r2SCAN+rVV10 run on WS2 (#187), (0001) slab, S termination above W, S, S, W, S and S, from the bulk band edges finished: electron affinity = 4.1 eV [experiment: WS2 (R3m): electron affinity = 3.62 eV (film, 1 layer, inverse photoemission with UPS)]
r2SCAN+rVV10 run on Rb3SmP2S8 (P21), (10-2) surface, ending in Rb over 2 S, S (out of PS2), Rb, PS (out of PS2) and P, from the bulk band edges (remark: 4f levels left out) finished: electron affinity = 2.2 eV
HSE06 run on Rb2Se5 (P212121), (101) surface, ending in Se over Se, Se and RbSe, from the bulk band edges finished: electron affinity = 3.4 eV
HSE06 run on cubic CaTiO3 (Pm-3m), (210) surface, ending in TiO2 over CaO, from the bulk band edges finished: electron affinity = 3.2 eV
HSE06 run on Np(P2S6)2 (I41/a), (101) surface, ending in 2 S over S and P, from the bulk band edges finished: electron affinity = 5.0 eV
HSE06 run on BiIn3S6 (#11), (10-1) slab, S termination above S and In, from the bulk band edges finished: electron affinity = 4.8 eV
r2SCAN+rVV10 run on ordered Hg0.5Cd0.5Se0.5S0.5 (#160), (01-18) slab, CdS (out of HgCdSeS) termination above HgCdSeS, from the bulk band edges finished: electron affinity = 5.6 eV
HSE06 run on Sr2MnZrO6 (#225), (311) slab, O (out of SrO3) termination above Mn, SrO3 and Zr, from the bulk band edges finished: electron affinity = 3.5 eV
r2SCAN run on SrO2 (#139), (001) slab, O termination above Sr, from the bulk band edges finished: electron affinity = 1.6 eV
HSE06 run on Sr6SnO8 (#225), (100) slab, O termination above Sr4O2, from the bulk band edges finished: electron affinity = 0.8 eV
HSE06 run on Hf3Ni4Sb4 (#121), (100) slab, 2 Ni termination above Hf3Sb4, from the bulk band edges finished: electron affinity = 3.5 eV
r2SCAN run on CaAgSb (Pnma), (210) surface, ending in Sb over Ca, from the bulk band edges finished: electron affinity = 3.5 eV